BaYNi<sub>2</sub>Si<sub>2</sub> (space group P4mm) by r²SCAN (remark: doubtful: it relaxed to a cell whose proportions differ from the given one's by over 8%) → elastic tensor component C<sub>33</sub> 20.70 GPa, elastic tensor component C<sub>44</sub> 21.74 GPa, VRH Poisson's ratio 0.204, polycrystalline longitudinal sound velocity 3.553 km s⁻¹, shear sound speed (polycrystalline) 2.167 km s⁻¹, Θ<sub>D</sub> (elastic) 253.3 K
MoNb<sub>2</sub>Ru<sub>3</sub> (space group P4/mmm) by PBEsol → elastic tensor component C<sub>33</sub> 338.7 GPa, elastic tensor component C<sub>44</sub> 63.66 GPa, VRH Poisson's ratio 0.401, polycrystalline longitudinal sound velocity 5.625 km s⁻¹, shear sound speed (polycrystalline) 2.285 km s⁻¹, Θ<sub>D</sub> (elastic) 311.4 K
BaMgCu<sub>2</sub>Si<sub>2</sub> (space group P-3m1) by PBEsol → elastic tensor component C<sub>33</sub> 119.3 GPa, elastic tensor component C<sub>44</sub> 40.71 GPa, orientationally averaged unscreened plasma frequency 4.648 eV, free-carrier plasma energy in the ab plane 5.000 eV, bare c-axis plasma frequency ω<sub>p</sub>,c 3.849 eV, (ρλ)_avg over directions 13.33 10⁻¹⁶ Ω m²
Rh<sub>5</sub>Zn (space group P4/mmm) by HSE06 → elastic tensor component C<sub>33</sub> 332.4 GPa, elastic tensor component C<sub>44</sub> 147.0 GPa, VRH Poisson's ratio 0.278, polycrystalline longitudinal sound velocity 5.897 km s⁻¹, shear sound speed (polycrystalline) 3.271 km s⁻¹, Θ<sub>D</sub> (elastic) 455.2 K
ordered MgSe<sub>0.4</sub>Te<sub>0.6</sub> (space group I-4m2) by HISS → elastic tensor component C<sub>33</sub> 51.74 GPa, elastic tensor component C<sub>44</sub> 21.27 GPa, VRH Poisson's ratio 0.342, polycrystalline longitudinal sound velocity 4.181 km s⁻¹, shear sound speed (polycrystalline) 2.050 km s⁻¹, Θ<sub>D</sub> (elastic) 219.7 K
Mg<sub>3</sub>BN<sub>3</sub> (space group P4/mmm) by vdW-DF-cx → elastic tensor component C<sub>33</sub> 269.7 GPa, elastic tensor component C<sub>44</sub> 20.87 GPa, VRH Poisson's ratio 0.310
SrSi<sub>2</sub> (space group P6<sub>3</sub>mc) by SOGGA → elastic tensor component C<sub>33</sub> 107.0 GPa, elastic tensor component C<sub>44</sub> 42.65 GPa, VRH Poisson's ratio 0.243, polycrystalline longitudinal sound velocity 5.822 km s⁻¹, shear sound speed (polycrystalline) 3.394 km s⁻¹, Θ<sub>D</sub> (elastic) 391.5 K [experiment: SrSi2 (P4332): Debye temperature = 380 K (polycrystal, from elastic constants, quoted from Hashimoto et al.)]
CaAg<sub>2</sub>GeSi (space group I4mm) by PBEsol → elastic tensor component C<sub>33</sub> 149.6 GPa, elastic tensor component C<sub>44</sub> 42.01 GPa, orientationally averaged unscreened plasma frequency 5.499 eV, free-carrier plasma energy in the ab plane 5.075 eV, bare c-axis plasma frequency ω<sub>p</sub>,c 6.261 eV, (ρλ)_avg over directions 14.80 10⁻¹⁶ Ω m²
CdY<sub>2</sub>SiO<sub>6</sub> (space group R-3) by PBEsol → elastic tensor component C<sub>33</sub> 219.2 GPa, elastic tensor component C<sub>44</sub> 37.57 GPa, VRH Poisson's ratio 0.345, polycrystalline longitudinal sound velocity 5.934 km s⁻¹, shear sound speed (polycrystalline) 2.890 km s⁻¹, Θ<sub>D</sub> (elastic) 427.5 K
Ti3MoRh2 (space group P4/mmm) by PBEsol → elastic tensor component C<sub>33</sub> 340.3 GPa, elastic tensor component C<sub>44</sub> 52.44 GPa, orientationally averaged unscreened plasma frequency 3.755 eV, free-carrier plasma energy in the ab plane 4.023 eV, bare c-axis plasma frequency ω<sub>p</sub>,c 3.151 eV, (ρλ)_avg over directions 12.80 10⁻¹⁶ Ω m²
La<sub>2</sub>YO<sub>3</sub> (space group P-3m1) by GAM → elastic tensor component C<sub>33</sub> 157.6 GPa, elastic tensor component C<sub>44</sub> 75.27 GPa, VRH Poisson's ratio 0.245, polycrystalline longitudinal sound velocity 5.328 km s⁻¹, shear sound speed (polycrystalline) 3.095 km s⁻¹, Θ<sub>D</sub> (elastic) 399.7 K
LaLuCN<sub>2</sub>O<sub>2</sub> (space group P3m1) by PBEsol → elastic tensor component C<sub>33</sub> 214.0 GPa, elastic tensor component C<sub>44</sub> 11.69 GPa, VRH Poisson's ratio 0.402, polycrystalline longitudinal sound velocity 4.948 km s⁻¹, shear sound speed (polycrystalline) 2.000 km s⁻¹, Θ<sub>D</sub> (elastic) 275.7 K
PbSi4C5 (space group I-4m2) by GFN1-xTB (tight binding) → elastic tensor component C<sub>33</sub> 283.2 GPa, elastic tensor component C<sub>44</sub> 140.2 GPa, VRH Poisson's ratio 0.238, polycrystalline longitudinal sound velocity 8.099 km s⁻¹, shear sound speed (polycrystalline) 4.749 km s⁻¹, Θ<sub>D</sub> (elastic) 679.6 K
V<sub>2</sub>Ir<sub>3</sub>Ga (space group P4/mmm) by PBEsol → elastic tensor component C<sub>33</sub> 385.6 GPa, elastic tensor component C<sub>44</sub> 137.2 GPa, VRH Poisson's ratio 0.301, polycrystalline longitudinal sound velocity 5.420 km s⁻¹, shear sound speed (polycrystalline) 2.890 km s⁻¹, Θ<sub>D</sub> (elastic) 403.1 K
Ti<sub>2</sub>ZrNi<sub>4</sub>Sb<sub>4</sub> (space group I-42m) by PBEsol → elastic tensor component C<sub>33</sub> 200.8 GPa, elastic tensor component C<sub>44</sub> 63.94 GPa, highest Γ-point phonon frequency of the simulation cell 278.4 cm^-1, VRH Poisson's ratio 0.276, polycrystalline longitudinal sound velocity 5.369 km s⁻¹, shear sound speed (polycrystalline) 2.988 km s⁻¹
Ni<sub>2</sub>Ga<sub>2</sub>Sn (space group P-3m1) by PBEsol → elastic tensor component C<sub>33</sub> 256.5 GPa, elastic tensor component C<sub>44</sub> 50.83 GPa, orientationally averaged unscreened plasma frequency 5.001 eV, free-carrier plasma energy in the ab plane 5.325 eV, bare c-axis plasma frequency ω<sub>p</sub>,c 4.279 eV, (ρλ)_avg over directions 14.74 10⁻¹⁶ Ω m²
TaRu<sub>2</sub>Al<sub>3</sub> (space group P4mm) by PBEsol → elastic tensor component C<sub>33</sub> 264.4 GPa, elastic tensor component C<sub>44</sub> 123.5 GPa, orientationally averaged unscreened plasma frequency 2.871 eV, free-carrier plasma energy in the ab plane 3.190 eV, bare c-axis plasma frequency ω<sub>p</sub>,c 2.091 eV, (ρλ)_avg over directions 22.18 10⁻¹⁶ Ω m²
Cs5AuO2Te (space group P4/mmm) by PBEsol → elastic tensor component C<sub>33</sub> 45.87 GPa, elastic tensor component C<sub>44</sub> 5.53 GPa, VRH Poisson's ratio 0.321, polycrystalline longitudinal sound velocity 2.499 km s⁻¹, shear sound speed (polycrystalline) 1.282 km s⁻¹, Θ<sub>D</sub> (elastic) 127.8 K
CsLaTeSe (space group R3m) by PBEsol → elastic tensor component C<sub>33</sub> 53.36 GPa, elastic tensor component C<sub>44</sub> 15.55 GPa, VRH Poisson's ratio 0.280, polycrystalline longitudinal sound velocity 3.115 km s⁻¹, shear sound speed (polycrystalline) 1.721 km s⁻¹, Θ<sub>D</sub> (elastic) 169.5 K
SrAg3Ga (space group I4mm) by PBEsol → elastic tensor component C<sub>33</sub> 74.44 GPa, elastic tensor component C<sub>44</sub> 13.07 GPa, VRH Poisson's ratio 0.427, polycrystalline longitudinal sound velocity 3.300 km s⁻¹, shear sound speed (polycrystalline) 1.176 km s⁻¹, Θ<sub>D</sub> (elastic) 142.1 K
ordered Na<sub>0.5</sub>Rb<sub>0.5</sub>SrCl<sub>3</sub> (space group R3) by PBEsol → elastic tensor component C<sub>33</sub> 26.52 GPa, elastic tensor component C<sub>44</sub> 9.69 GPa, VRH Poisson's ratio 0.344, polycrystalline longitudinal sound velocity 3.480 km s⁻¹, shear sound speed (polycrystalline) 1.697 km s⁻¹, Θ<sub>D</sub> (elastic) 180.0 K
MgTi2C (space group P63/mmc) by PBEsol → elastic tensor component C<sub>33</sub> 185.4 GPa, elastic tensor component C<sub>44</sub> 6.84 GPa, VRH Poisson's ratio 0.350
AgCuZnSiSe<sub>4</sub> (space group I-4) by PBEsol → elastic tensor component C<sub>33</sub> 88.21 GPa, elastic tensor component C<sub>44</sub> 30.59 GPa, VRH Poisson's ratio 0.343, polycrystalline longitudinal sound velocity 4.258 km s⁻¹, shear sound speed (polycrystalline) 2.080 km s⁻¹, Θ<sub>D</sub> (elastic) 247.9 K
Hf<sub>2</sub>WAl<sub>3</sub> (space group R-3m) by HSE06 → elastic tensor component C<sub>33</sub> 291.2 GPa, elastic tensor component C<sub>44</sub> 121.6 GPa, VRH Poisson's ratio 0.222, polycrystalline longitudinal sound velocity 5.469 km s⁻¹, shear sound speed (polycrystalline) 3.270 km s⁻¹, Θ<sub>D</sub> (elastic) 415.1 K
SrAgSi (space group I-4m2) by PBEsol → elastic tensor component C<sub>33</sub> 100.9 GPa, elastic tensor component C<sub>44</sub> 21.95 GPa, orientationally averaged unscreened plasma frequency 2.972 eV, free-carrier plasma energy in the ab plane 2.671 eV, bare c-axis plasma frequency ω<sub>p</sub>,c 3.498 eV, (ρλ)_avg over directions 22.71 10⁻¹⁶ Ω m²
La<sub>4</sub>Hg<sub>3</sub>Ga (space group R-3m) by PBEsol → elastic tensor component C<sub>33</sub> 94.53 GPa, elastic tensor component C<sub>44</sub> 12.88 GPa, VRH Poisson's ratio 0.371, polycrystalline longitudinal sound velocity 2.929 km s⁻¹, shear sound speed (polycrystalline) 1.325 km s⁻¹, Θ<sub>D</sub> (elastic) 147.1 K
ordered Mg<sub>0.5</sub>Zn<sub>0.5</sub>Se (space group R-3m) by HSE06 → elastic tensor component C<sub>33</sub> 135.5 GPa, elastic tensor component C<sub>44</sub> 29.89 GPa, VRH Poisson's ratio 0.301, polycrystalline longitudinal sound velocity 4.721 km s⁻¹, shear sound speed (polycrystalline) 2.519 km s⁻¹, Θ<sub>D</sub> (elastic) 310.1 K
RuCoNi<sub>2</sub>Si<sub>8</sub> (space group P4/mmm) by PBEsol → elastic tensor component C<sub>33</sub> 218.8 GPa, elastic tensor component C<sub>44</sub> 84.88 GPa, VRH Poisson's ratio 0.355, polycrystalline longitudinal sound velocity 6.823 km s⁻¹, shear sound speed (polycrystalline) 3.235 km s⁻¹, Θ<sub>D</sub> (elastic) 457.5 K
ordered HfIn<sub>0.5</sub>Ga<sub>0.5</sub> (space group P4/mmm) by PBEsol → elastic tensor component C<sub>33</sub> 182.6 GPa, elastic tensor component C<sub>44</sub> 80.54 GPa, VRH Poisson's ratio 0.288, polycrystalline longitudinal sound velocity 4.031 km s⁻¹, shear sound speed (polycrystalline) 2.201 km s⁻¹, Θ<sub>D</sub> (elastic) 272.8 K
GeNb<sub>2</sub>GaSb<sub>2</sub> (space group P-4m2) by PBEsol → elastic tensor component C<sub>33</sub> 268.2 GPa, elastic tensor component C<sub>44</sub> 108.2 GPa, VRH Poisson's ratio 0.208, polycrystalline longitudinal sound velocity 5.631 km s⁻¹, shear sound speed (polycrystalline) 3.419 km s⁻¹, Θ<sub>D</sub> (elastic) 423.9 K
ordered Zn<sub>0.25</sub>Cd<sub>0.75</sub>ZrBi (space group I4mm) by PBEsol → elastic tensor component C<sub>33</sub> 132.4 GPa, elastic tensor component C<sub>44</sub> 26.06 GPa, VRH Poisson's ratio 0.313, polycrystalline longitudinal sound velocity 3.476 km s⁻¹, shear sound speed (polycrystalline) 1.812 km s⁻¹, Θ<sub>D</sub> (elastic) 209.7 K
Sc2RuPd (space group P4/mmm) by PBEsol → elastic tensor component C<sub>33</sub> 227.8 GPa, elastic tensor component C<sub>44</sub> 54.89 GPa, orientationally averaged unscreened plasma frequency 4.058 eV, free-carrier plasma energy in the ab plane 3.609 eV, bare c-axis plasma frequency ω<sub>p</sub>,c 4.833 eV, (ρλ)_avg over directions 20.13 10⁻¹⁶ Ω m²